First-principles data

Q: What does DFT (r2SCAN) give for hexagonal YAlO$_3$?
A: The lowest zone-center optical phonon frequency (negative if imaginary) is 115.9 cm⁻¹, the average ε$_∞$ is 3.545, the n$_∞$ (orientational average) is 1.883 and the birefringence Δn (n$_e$ − n$_o$) is -0.048.
Experiment gives YAlO3 (Pnma) a size of the birefringence of 0.017 (single crystal, at 589 nm). Experiment gives YAlO3 (orthorhombic distorted perovskite (Pbnm), Pnma) an electronic permittivity of 3.677 (single crystal, along a, 300 K, spectroscopic ellipsometry). Experiment gives YAlO3 (orthorhombic, Pnma) a refractive index of 1.938 (single crystal, at 589 nm, birefringent).